Calculated properties

r2SCAN+rVV10 run on ScSbSe2 in P21/m finished: calculated minimum direct band gap = 0.98 eV
r2SCANh run on CaCu2O3 in C2/c finished: calculated minimum direct band gap = 2.37 eV, ρ = 5.21 g/cc, energy relative to the most stable decomposition products = 44 meV per atom
HSEsol run on ordered Cs0.25K0.5Li0.25Ge in Pnma finished: calculated minimum direct band gap = 1.89 eV, calculated fundamental gap including spin–orbit effects = 1.83 eV, ρ = 3.46 g/cc, energy relative to the most stable decomposition products = -5 meV per atom
DFT (r2SCAN) run on PrZn3GaN4 in P21/m, no spin (remark: 4f levels left out) finished: calculated minimum direct band gap = 1.28 eV
r2SCAN+U run on Cu2Sc2O5 in I41/amd finished: calculated minimum direct band gap = 1.21 eV
r2SCAN+U run on SrCu2Ni2F12 in Pn-3 finished: calculated minimum direct band gap = 1.48 eV, calculated fundamental gap including spin–orbit effects = 1.22 eV
DFT (r2SCAN) run on Zn2Al2O5 in Pmc21 finished: calculated minimum direct band gap = 2.03 eV
hybrid DFT (HSE06) run on SrC2 in P2 finished: calculated minimum direct band gap = 1.16 eV
hybrid DFT (HSE06) run on HoAgO2 in R-3m (remark: 4f levels left out) finished: calculated minimum direct band gap = 4.34 eV
r2SCAN+U run on Fe3TiO6 in Pna21 finished: calculated minimum direct band gap = 1.29 eV
r2SCAN+rVV10 run on RuTaO5 in Cc finished: calculated minimum direct band gap = 0.85 eV
hybrid DFT (HSE06) run on Na2BaSiO4 in I-42m finished: calculated minimum direct band gap = 5.86 eV
DFT (r2SCAN) run on ZnSc2O4 in Fd-3m finished: calculated minimum direct band gap = 3.66 eV
DFT (r2SCAN) run on SrSn2Se5 in C2/c finished: calculated minimum direct band gap = 0.43 eV
r2SCANh run on Cs3Ge8Bi in Imm2 finished: calculated minimum direct band gap = 2.26 eV, calculated fundamental gap including spin–orbit effects = 1.81 eV, ρ = 4.15 g/cc, energy relative to the most stable decomposition products = 68 meV per atom
hybrid DFT (HSE06) run on CaVO3 in P4mm finished: calculated minimum direct band gap = 3.05 eV, ρ = 3.77 g/cc, energy relative to the most stable decomposition products = 59 meV per atom; vs experimental value: CaVO3 (perovskite type, Pnma): density = 4.291 g/cm³ (X-ray cell volume)
hybrid DFT (HSE06) run on YCu3O3 in P2/c finished: calculated minimum direct band gap = 1.67 eV, ρ = 5.53 g/cc
hybrid DFT (HSE06) run on NaSrBiO4 in P4122 finished: calculated minimum direct band gap = 3.00 eV, calculated fundamental gap including spin–orbit effects = 2.93 eV, ρ = 5.40 g/cc, energy relative to the most stable decomposition products = 54 meV per atom
hybrid DFT (HSE06) run on ZnAl2SnAs4 in I-42m finished: calculated minimum direct band gap = 1.62 eV
hybrid DFT (HSE06) run on Cd2NiO2(OH)2 in R-3m finished: calculated minimum direct band gap = 2.33 eV, ρ = 6.22 g/cc, energy relative to the most stable decomposition products = 84 meV per atom
DFT (r2SCAN) run on La3O4 in Pnma finished: calculated minimum direct band gap = 0.46 eV
hybrid DFT (HSE06) run on Fe5Ta3O15 in C2/c finished: calculated minimum direct band gap = 3.33 eV
hybrid DFT (HSE06) run on Ni3IrO6 in R3 finished: calculated minimum direct band gap = 0.66 eV
r2SCANh run on YCoHfN3 in C2/m finished: calculated minimum direct band gap = 0.68 eV, ρ = 8.88 g/cc
hybrid DFT (HSE06) run on Ba5Ta2W2O13 in Cmcm finished: calculated minimum direct band gap = 0.61 eV
r2SCANh run on ScTa3N6 in Ia-3 finished: calculated minimum direct band gap = 1.17 eV, calculated fundamental gap including spin–orbit effects = 1.03 eV, ρ = 9.57 g/cc, energy relative to the most stable decomposition products = 0 meV per atom
hybrid DFT (HSE06) run on BeO6 in I-42d finished: calculated minimum direct band gap = 3.50 eV
r2SCAN+rVV10 run on BiB2Se6 in P-1 finished: calculated minimum direct band gap = 0.82 eV
hybrid DFT (HSE06) run on AlAsO4 in I-4 finished: calculated minimum direct band gap = 6.69 eV
DFT (r2SCAN) run on PtTi2O6 in P21/c finished: calculated minimum direct band gap = 1.63 eV
hybrid DFT (HSE06) run on rock-salt magnesium telluride finished: calculated minimum direct band gap = 3.10 eV; vs experimental value: MgTe (F-43m): band gap = 3.67 eV (2 K)
DFT (r2SCAN) run on Zn3Be2O5 in P21/c finished: calculated minimum direct band gap = 2.98 eV